Simulation summary

| compound | symmetry | case | theory | remark | average volume per atom [Å^3/atom] | lab value |
|---|---|---|---|---|---|---|
| As1 In2 P1 | P4̄m2 | - | DFT (LDA) | - | 26 | - |
| intermetallic CdZnSn | P6̄m2 | P = 8 GPa | DFT (PBE) | - | 20 | - |
| B1 C2 Nb1 | P6₃mc | - | DFT (PBE) | - | 10 | - |
| HfCo5NiGe6 | Cmm2 | at 10 GPa | DFT (PBEsol) | - | 12 | - |
| rutile HfO₂ | - | -0.8% equibiaxial strain in (001) | rSCAN | - | 12 | unstrained HfO2 (P21/c): volume 11.53 Å³/atom (diffraction) |
| W3MoSi8 | C2/m | -3% biaxial strain in the (010) plane | PET-OMat-S (machine-learned potential) | - | 13 | - |
| CaCl2-type VO2 | Pnnm | - | PET-OMat-S (machine-learned potential) | doubtful: it relaxed to a cell whose proportions differ from the given one's by over 8% | 10 | VO2 (P21/c): volume 9.79 Å³/atom (diffraction) |
| calcium fluoride CaF₂ | Fm3̄m | uniaxial [110] strain of -0.75% | PBE+D3(BJ) | - | 14 | unstrained CaF2 (Fm-3m): volume 13.59 Å³/atom (diffraction) |
| FePtPd2 | Fm-3m | - | EAM (force field) | - | 14 | - |
| lutetium barium copper oxide LuBa₂Cu₃O₆ | P4/mmm | -1.6% equibiaxial strain in (001) | PET-MAD-S 1.6 (machine-learned potential) | - | 14 | unstrained LuBa2Cu3O6 (P4/mmm): volume 14.55 Å³/atom (diffraction) |
| B1 La1 N1 Ni1 | P4/nmm | +2.4% equibiaxial strain in (110) | CHGNet 0.3.0 (machine-learned potential) | - | 13 | unstrained B1 La1 N1 Ni1 (P4/nmm): volume 13.29 Å³/atom (diffraction) |
| Cs4SnPI3 | P-6m2 | +0.5% uniaxial strain along [0001] | DFT (PBE) | - | 59 | - |
| La7Ni3 | P63mc | +2% biaxial strain in the (10-10) plane | DFT (PBE) | - | 29 | unstrained La7Ni3 (P63mc): volume 28.83 Å³/atom (diffraction) |
| intermetallic RhNi₂Al₃ | P3̄m1 | - | DFT (PBE) | - | 13 | - |
| Al4 As2 P1 Sb1 | Pm | - | DFT (PBE) | - | 24 | - |
| vanadium platinum silicide VPtSi | F4̄3m | - | DFT (PBEsol) | - | 16 | - |